{"compound": "barium fluorogermanate (BaGeF6)", "space_group": "#225", "method": "DFT-PBE", "volume per atom [Å3/atom]": 21.7, "measured": "BaGeF6 (R-3m): volume 13.63 Å³/atom (diffraction)"}
{"compound": "LuBe2CN", "space_group": "#156", "method": "DFT (r2SCAN)", "volume per atom [Å3/atom]": 9.5}
{"compound": "magnesium thioindate (MgIn2S4)", "space_group": "#166", "method": "r2SCAN+rVV10", "volume per atom [Å3/atom]": 23.7, "measured": "MgIn2S4 (Fd-3m): volume 21.80 Å³/atom (diffraction)"}
{"compound": "Ta2IrB2", "space_group": "#58", "system": "without spin polarization", "method": "DFT-PBE", "volume per atom [Å3/atom]": 12.0}
{"compound": "Tl2Pb2Se3", "space_group": "R-3m", "system": "no spin", "method": "r2SCAN+rVV10", "volume per atom [Å3/atom]": 30.0}
{"compound": "K2PdO2", "space_group": "#71", "method": "r2SCAN+rVV10", "volume per atom [Å3/atom]": 15.8}
{"compound": "bismuth tellurium chloride (BiTeCl)", "space_group": "#186", "method": "DFT-PBE", "volume per atom [Å3/atom]": 37.4}
{"compound": "Ba3Ni2O4(PO4)2", "space_group": "#12", "method": "r2SCAN+U", "volume per atom [Å3/atom]": 13.9}